When Ni5CuB2 (Immm) is calculated with r²SCAN, the atomic volume is 9.7 Å³ per atom. We ran r²SCAN on CuAsO4 (C2/c, No. 15) and found that its atomic volume is 13.5 Å³ per atom. We ran r²SCAN on Zr4CoGa (P4/mcc) and found that its atomic volume is 19.5 Å³ per atom. When LiCl5 (Cm, No. 8) is calculated with r²SCAN+rVV10, the atomic volume is 24.4 Å³ per atom. When Pu4C2Br5 (C2/m) is calculated with r²SCAN+rVV10, the atomic volume is 24.8 Å³ per atom. We ran r²SCAN on TaFeRhAl (F-43m, No. 216) and found that its atomic volume is 14.1 Å³ per atom. We ran r²SCAN+rVV10 on CsKTiSe3 (C2/m, No. 12) and found that its atomic volume is 34.4 Å³ per atom. We ran r²SCAN on Fe2PdPt4Cu (P4mm, No. 99) and found that its atomic volume is 14.1 Å³ per atom. Measurements on C14H14N4O6 (P-1) find a volume of 8.87 Å³/atom (100 K, diffraction). We ran r²SCAN+rVV10 on C14H14N4O6 (P-1, No. 2) and found that its atomic volume is 8.9 Å³ per atom. When Rb2OsCl6 (I4/mmm) is calculated with r²SCAN+rVV10, the atomic volume is 26.4 Å³ per atom. We ran r²SCAN+rVV10 on K3GaTe3 (P21/c, No. 14) and found that its atomic volume is 36.8 Å³ per atom. When TlAgCa2Cl6 (R3) is calculated with r²SCAN+rVV10, the atomic volume is 27.3 Å³ per atom. When La8RuPd2C (P2/m, No. 10) is calculated with r²SCAN, the atomic volume is 32.0 Å³ per atom. When CsK2Np3S8 (Pc, No. 7) is calculated with r²SCAN+rVV10, the atomic volume is 31.9 Å³ per atom. We ran r²SCAN on Tb2Fe17N3 (R-3m, No. 166) and found that its atomic volume is 12.5 Å³ per atom. We ran r²SCAN on CsLiRe2O8 (P-3m1) and found that its atomic volume is 19.1 Å³ per atom. Experiment gives MgAu (Pm-3m) a volume of 17.48 Å³/atom (diffraction). When B2 MgAu (Pm-3m) is calculated with r²SCAN, the atomic volume is 17.5 Å³ per atom. We ran r²SCAN+rVV10 on RbGeTaSe5 (P-1, No. 2) and found that its atomic volume is 27.9 Å³ per atom. When Li2CaBr4 (C2/m, No. 12) is calculated with r²SCAN+rVV10, the atomic volume is 27.6 Å³ per atom. Experimentally, Na2CuSi4O10 (P-1) has a volume of 13.15 Å³/atom (diffraction). We ran r²SCAN on Na2CuSi4O10 (P-1, No. 2) and found that its atomic volume is 12.6 Å³ per atom. We ran r²SCAN+rVV10 on CaPuBr6 (R-3, No. 148) and found that its atomic volume is 32.9 Å³ per atom. When K2Na3Pb (R-3m, No. 166) is calculated with r²SCAN, the atomic volume is 39.9 Å³ per atom. When La2Ni3Cu (Fmmm) is calculated with r²SCAN, the atomic volume is 19.5 Å³ per atom. We ran r²SCAN on Ta4NiPt (P4/mcc, No. 124) and found that its atomic volume is 16.5 Å³ per atom. When U4Os7Ge6 (Im-3m) is calculated with r²SCAN, the atomic volume is 17.1 Å³ per atom. We ran r²SCAN on HfPd6In5 (Cmmm, No. 65) and found that its atomic volume is 17.5 Å³ per atom. When C18H16CuNa2O16 (P-1, No. 2) is calculated with r²SCAN+rVV10, the atomic volume is 9.2 Å³ per atom. We ran r²SCAN+rVV10 on K2CeBiSe4 (P2/m) and found that its atomic volume is 30.5 Å³ per atom. When C14H24O2 (P21, No. 4) is calculated with r²SCAN+rVV10, the atomic volume is 7.4 Å³ per atom. When ZrTiMn4 (C2/m) is calculated with r²SCAN, the atomic volume is 15.4 Å³ per atom. When K3Os(SO2)(CN)4·H2O (P-1) is measured, the volume is 15.71 Å³/atom (293 K, diffraction). When K3Os(SO2)(CN)4·H2O (P-1) is calculated with r²SCAN+rVV10, the atomic volume is 15.2 Å³ per atom. We ran r²SCAN on Cs3Ag2HgF9 (P-3m1, No. 164) and found that its atomic volume is 17.9 Å³ per atom.